* (010)-oriented PaHf2O2N3 surface [Cmcm, no. 63]: DFT (r2SCAN) ionization energy 5.74 eV
* Y3BO6 [Cmc21]: hybrid DFT (HSE06) calculated least direct gap 6.14 eV, calculated band gap with spin-orbit coupling 6.09 eV
* Sn [I4/mmm, no. 139]: r2SCAN+rVV10 volume 30.3 Å³ per atom; vs expt.: Sn (I41/amd): volume 27.06 Å³/atom (298 K, diffraction)
* NaZr6C3O6 [P-31m]: DFT (r2SCAN) formation energy -2.37 eV per atom